DFT results

At the HSEsol level, orthorhombic Sn2SSe (Pmn2_1, orthorhombic) (under biaxial strain of +2% in the (010) plane) shows a calculated band gap of 1.28 eV. According to PET-MAD-S 1.6 (machine-learned potential), monoclinic Ti2MoPtSi4 (Pm, monoclinic) has an arithmetic mean of the Voigt and Reuss shear moduli of 55.14 GPa, a polycrystalline Young's modulus (Hill) of 147.8 GPa, a Poisson's ratio (Voigt–Reuss–Hill average) of 0.340, a longitudinal wave velocity of the polycrystalline aggregate of 5.722 km s⁻¹, a polycrystalline transverse sound velocity of 2.815 km s⁻¹ and a Debye temperature Θ_D from the average sound velocity of 382.5 K. According to PBE+U, trigonal Mn2Fe2V2O9 (P-3c1, trigonal) has a cell parameter a of 5.171 Å and a c-axis length of 14.13 Å. According to GFN1-xTB (tight binding), monoclinic GaAl2BP4 (Pm, monoclinic) (under biaxial strain of -2% in the (001) plane) has a volume of 18.8 A^3/atom. According to BLYP, monoclinic MnFe2Ni3 (C2/m, monoclinic) ((100)-plane biaxial strain: -1.5%, cell clamped out of plane) has a magnetic moment of 1.47 Bohr magnetons per atom. According to GGA-PBE, AuAlSb4O12 (P2/m) has a volume of 12.4 A^3/atom. According to PET-OMat-S+D3(BJ) (machine-learned potential), demicheleite-(Br) (BiSBr) (Pnma) (-3% biaxial strain in the (100) plane) has a volume of 25.9 A^3/atom. As measured, unstrained BiSBr (Pnma) has a volume of 26.00 Å³/atom (diffraction). According to PBEsol+D3(BJ), rhombohedral NaLiBi2O6 (R3, rhombohedral) has a volume of 12.6 A^3/atom. At the r2SCAN+rVV10 level, trigonal Al7Ge2Si7 (P3m1, trigonal) (in the Sn7Ge2Si7 lattice) shows an average DOS within approximately ±0.4 eV of the Fermi level of 0.489 states/eV per atom. According to GGA-PBE, orthorhombic AlGaAsP (Pmm2, orthorhombic) (under biaxial strain of +1.2% in the (010) plane) has a hole effective mass (harmonic mean over directions) of 0.203 m_e, a strain energy E_s of 2.900 meV per atom and an average of the two in-plane principal stresses (tension taken as positive) of 1.831 GPa. At the GGA-PBEsol level, Au3Sb2Sn (Cmmm) shows a mass density of 11.96 g cm⁻³, a mean nearest-neighbor separation of 2.786 Å, a cell parameter a of 5.379 Å, a length of lattice vector b of 8.834 Å, a c-axis length of 5.571 Å and an average nearest-neighbor distance at the 9-coordinate Sb site of 3.083 Å. According to GGA-PBE, ScIn3O6 (P-3m1) has a ΔE_f of -1.96 eV per atom. According to rev-vdW-DF2, tetragonal LaAgAl3 (I4mm, tetragonal) has a calculated band gap of 0.00 eV. According to DFT-LDA, monoclinic WMoSe4 (P2_1/m, monoclinic) ([100] axis strained uniaxially by +1.2%) has a strain energy E_s of 1.783 meV per atom and an applied uniaxial stress (σ > 0 for tension) of 2.299 GPa. At the r²SCAN level, trigonal Rb2Ni2Si2O7 (P-31m, trigonal) shows a maximum local spin moment of 1.720 Bohr magnetons. According to GGA-PBE, hexagonal WCoGe (P-62m, hexagonal) (NM calculation) has a calculated band gap of 0.00 eV. According to PET-MAD-S 1.6 (machine-learned potential), cubic Ca3CTe (Pm-3m, cubic) (uniaxially strained by -2.25% along [001], zero transverse strain) has a lowest Γ-point phonon frequency excluding acoustic modes (imaginary reported as negative) of 89.50 cm-1. According to GGA-PBE, wurtzite CdSe (P6_3mc, hexagonal) has a B_0 of 45 GPa. In experiments on it, the bulk modulus is 55 GPa. According to SCAN, Li2NbBiO6 (R-3) (+0.75% biaxial strain in the (0001) plane) has a hole effective mass (harmonic mean over directions) of 2.143 m_e. According to MS2, hexagonal TaVC2 (P-6m2, hexagonal) (remark: doubtful) has an average Fermi velocity of 3.750 10⁵ m/s. According to MEAM (force field), 21R-SiC ([1-100] axis strained uniaxially by +4.5%) has a volume of 10.6 A^3/atom. As measured, unstrained SiC (P3m1) has a volume of 10.34 Å³/atom (diffraction). According to MACE-MPA-0 (machine-learned potential), orthorhombic Hf2NbN3 (Immm, orthorhombic) has a ΔE_f of -1.55 eV per atom. According to HSE06@PBE, orthorhombic Sn7ZnO8 (Pmm2, orthorhombic) (under biaxial strain of -1% in the (001) plane) has a calculated band gap of 1.08 eV. According to PBE+D3(BJ), HfPtSe2Te2 (P2/m) (at 4 GPa) has an average DOS within approximately ±0.2 eV of the Fermi level of 0.352 states/eV per atom. At the MACE-MPA-0 (machine-learned potential) level, pyrochlore Lu2Zr2O7 (Fd-3m) shows an arithmetic mean of the Voigt and Reuss shear moduli of 87.07 GPa, a polycrystalline Young's modulus (Hill) of 222.4 GPa, an elastic stiffness constant C11 of 315.0 GPa, an elastic stiffness constant C12 of 91.62 GPa, an elastic stiffness constant C44 of 73.66 GPa and a Poisson's ratio (Voigt–Reuss–Hill average) of 0.277. According to bond-order (force field), Cd3Se2Te (Cmc21) (-1.2% uniaxial strain along [100]) has a lowest Γ-point phonon frequency excluding acoustic modes (imaginary reported as negative) of 50.62 cm-1. According to DFT-LDA, NbMoO5 (Amm2) (+2.4% biaxial strain in the (001) plane) has an average DOS within approximately ±0.2 eV of the Fermi level of 0.438 states/eV per atom, a spin polarization near the Fermi level of 17.00 % and a maximum local spin moment of 0.266 Bohr magnetons. At the SevenNet-l3i5 (machine-learned potential) level, rhombohedral Ba2LaTaO6 (R-3, rhombohedral) (under biaxial strain of +1% in the (0001) plane) shows a volume of 16.8 A^3/atom. At the PET-OMat-S (machine-learned potential) level, tetragonal SnGe3 (P-4m2, tetragonal) shows a volume of 27.0 A^3/atom. At the revPBE level, orthorhombic Ta2O5 (Pmmn, orthorhombic) ([001] axis strained uniaxially by -0.75%) shows a hole effective mass (harmonic mean over directions) of 2.086 m_e. According to DFT-LDA, monoclinic Sn2S3Se (Pm, monoclinic) (under biaxial strain of +2% in the (100) plane) has a hole effective mass (harmonic mean over directions) of 0.493 m_e, a strain energy E_s of 7.550 meV per atom and an average of the two in-plane principal stresses (tension taken as positive) of 2.589 GPa. According to r²SCAN, tetragonal ThPb (I4_1/amd, tetragonal) has a volume of 30.8 A^3/atom. Experiment gives it a volume of 29.15 Å³/atom (diffraction).